DFT results

rhombohedral PbNi5 in R32 was studied in HSE06 hybrid DFT, where its net magnetic moment μ equals 0.51 μB/atom.
Within HSE06 hybrid DFT, magnetite (ferroferric oxide) in Fd-3m (+3% strain applied along the [001] axis) is found to have a net magnetic moment μ of 2.00 μB/atom. In the lab, unstrained Fe3O4 (inverse spinel, Fd-3m) shows a saturation moment per atom of 0.583 μB.
Within HSE06 hybrid DFT, trigonal TiTa4C2N3 in P3m1 is found to have a net magnetic moment μ of 0.04 μB/atom.
OsAgO4 in I-4 was studied in optB86b-vdW, where its net magnetic moment μ equals 0.11 μB/atom.
Within r2SCAN meta-GGA, tetragonal GaNi2Pd in P4/mmm is found to have a net magnetic moment μ of 0.23 μB/atom.
Within HSE06 hybrid DFT, cubic V4SiS8 in F-43m is found to have a net magnetic moment μ of 0.31 μB/atom.
orthorhombic ordered RbVBr2.5Cl0.5 in Amm2 was studied in WC (remark: not the ground state), where its net magnetic moment μ equals 0.60 μB/atom.
Within r2SCAN meta-GGA, cubic Al2PtNi in Fm-3m (cell parameters taken from NiCuAl2) is found to have a net magnetic moment μ of 0.00 μB/atom.
MnGaGe in P4/nmm (-2.4% biaxial strain in the (100) plane) was studied in MS-PBEl, where its net magnetic moment μ equals 0.74 μB/atom. Experimentally, unstrained MnGaGe (P4/nmm) has a saturation moment per atom of 0.5533 μB (4.2 K, saturation magnetization).
orthorhombic Co2W in Immm was studied in DFT (PBEsol), where its net magnetic moment μ equals 0.27 μB/atom.
TiMn2Ga in Fm-3m (+2.4% biaxial strain in the (001) plane) was studied in r2SCAN+rVV10 (remark: doubtful), where its net magnetic moment μ equals 1.21 μB/atom.
tetragonal Mn2BaSb2 in I4/mmm was studied in MS-B86bl (remark: not the ground state), where its net magnetic moment μ equals 1.59 μB/atom.
Within optB88-vdW, orthorhombic OsNO2F6 in Cmmm (under 6 GPa) is found to have a net magnetic moment μ of 0.30 μB/atom.
tetragonal VPbO2H in P4/mmm was studied in SOGGA (remark: not the ground state), where its net magnetic moment μ equals 0.19 μB/atom.
Pt2Fe7 in P-31m was studied in LAK, where its net magnetic moment μ equals 2.35 μB/atom.
Within r2SCAN meta-GGA, NiPtF6 in R-3 (+1.5% biaxial strain in the (10-10) plane) is found to have a net magnetic moment μ of 0.25 μB/atom. Experiment gives unstrained NiPtF6 (LiSbF6 type, R-3) a saturation moment per atom of 0.136 μB (4.2 K, magnetization vs 1/H).
rhombohedral NiCoLa2O6 in R-3 (shear strain of +1.2% between the [11-20] and [1-100] directions) was studied in r2SCAN meta-GGA, where its net magnetic moment μ equals 0.30 μB/atom.
Within r2SCAN+SOC, orthorhombic InAgPdCo in Pmmm is found to have a net magnetic moment μ of 0.44 μB/atom.
cubic Co3Si in Pm-3m (+1.5% biaxial (111) strain at constant perpendicular cell length) was studied in DFT (PBEsol), where its net magnetic moment μ equals 0.32 μB/atom.
cubic perovskite FeBaO3 was studied in r2SCAN meta-GGA, where its net magnetic moment μ equals 0.80 μB/atom. In the lab, it shows a saturation moment per atom of 0.7 μB (cubic perovskite, powder, in a saturating field, magnetisation).
Within HSE06 hybrid DFT, tetragonal CuFeN in P4/nmm (under 4 GPa) is found to have a net magnetic moment μ of 1.42 μB/atom.
monoclinic NiSr2BaO4 in C2/c was studied in r2SCAN meta-GGA, where its net magnetic moment μ equals 0.25 μB/atom.
Co3PtN in Pm-3m (-2% biaxial strain in the (001) plane) was studied in r2SCAN+rVV10, where its net magnetic moment μ equals 1.10 μB/atom.
orthorhombic GaMn in Cmcm (shear strain of +3.6% between the [100] and [010] directions) was studied in DFT-LDA, where its net magnetic moment μ equals 1.30 μB/atom.